DFT results

Cs2IBr (Fm-3m, No. 225) / PBE / frequency of the lowest Γ-point optical mode (negative values denote imaginary frequencies) 45.41 cm⁻¹
silica (I41/amd, No. 141), pressure: 4 GPa / PBEsol / mass density 3.914 g/cm^3 / mean NN distance 1.758 Å / shortest Si–X distance (X any atom) 1.758 Å; vs experimental value: SiO2 (moganite, C2/c) at ambient pressure: density 2.52 g/cm³
PbWSe4 (P2/m, No. 10) / LDA / average DOS within approximately ±0.2 eV of the Fermi level 0.365 states/eV per atom
Cd3ZnSe4 (Pm) / PET-MAD-S 1.6 (machine-learned potential) / ΔHf -0.8 eV atom⁻¹
hexagonal tungsten carbide (P-6m2, No. 187), -2% equibiaxial strain in (0001) / PBE (remark: without LO-TO splitting) / highest optical phonon frequency at Γ 625 cm⁻¹
GeSiO4 (Cmmm), +1% biaxial strain in the (100) plane / WC / calculated E_gap 2.4 eV
Zn4SSe3 (R3m, No. 160) / optB88-vdW / cell volume per atom 22 Å³/atom
MgZnW2O8 (P2) / PBE / cell volume per atom 11 Å³/atom
ZrSi2O6 (C222, No. 21), +1.2% equibiaxial strain in (001) / PBE / calculated E_gap 5.0 eV
MgCdTe2 (P4/mmm, No. 123), -1.5% strain along the [001] axis, no transverse cell relaxation / LDA (remark: without LO-TO splitting) / highest optical phonon frequency at Γ 189 cm⁻¹
lithium metagermanate (Cmc21, No. 36) / PBEsol / calculated E_gap 3.7 eV; vs experimental value: optical gap 6.0 eV
BaHfS3 (P63/mmc) / PET-OMat-S (machine-learned potential) (remark: without LO-TO splitting) / highest optical phonon frequency at Γ 355 cm⁻¹